First-principles data

Bi2Te3-type In2Te3 ([0001] axis strained uniaxially by +1.2%) was studied in rVV10 (remark: without LO-TO splitting), where its maximum zone-center phonon frequency (no LO-TO splitting) equals 134 cm⁻¹.
Within rVV10, Pt3TiS8 (space group P-3m1) (remark: without LO-TO splitting) is found to have a maximum zone-center phonon frequency (no LO-TO splitting) of 328 cm⁻¹.
CdHgZn2S4 (space group Cm) (+1.5% uniaxial strain along [010]) was studied in DFT-r2SCAN (remark: without LO-TO splitting), where its maximum zone-center phonon frequency (no LO-TO splitting) equals 315 cm⁻¹.
When unstrained TaAs (non-centrosymmetric body-centred tetragonal, I41md) is measured, the highest zone-centre phonon is 260.9 cm⁻¹ (single crystal, 300 K, polarized Raman scattering). TaAs (space group I41md) ([001] axis strained uniaxially by +0.5%) was studied in SOGGA11 (remark: without LO-TO splitting), where its maximum zone-center phonon frequency (no LO-TO splitting) equals 242 cm⁻¹.
In3AsSb2 (space group P3m1) was studied in PET-MAD-S 1.6 (machine-learned potential) (remark: without LO-TO splitting), where its maximum zone-center phonon frequency (no LO-TO splitting) equals 207 cm⁻¹.
Sn8PdCu (space group C222) was studied in DFT-PBEsol (remark: without LO-TO splitting), where its maximum zone-center phonon frequency (no LO-TO splitting) equals 164 cm⁻¹.
Within Stillinger-Weber (force field), ordered Cd0.6Zn0.4S0.8Se0.2 (space group R3m) (-1.5% strain along the [11-20] axis, no transverse cell relaxation) (remark: without LO-TO splitting) is found to have a maximum zone-center phonon frequency (no LO-TO splitting) of 451 cm⁻¹.
Within DFT-PBEsol, ordered MgSe0.5Te0.5 (space group P4/mmm) (remark: without LO-TO splitting) is found to have a maximum zone-center phonon frequency (no LO-TO splitting) of 247 cm⁻¹.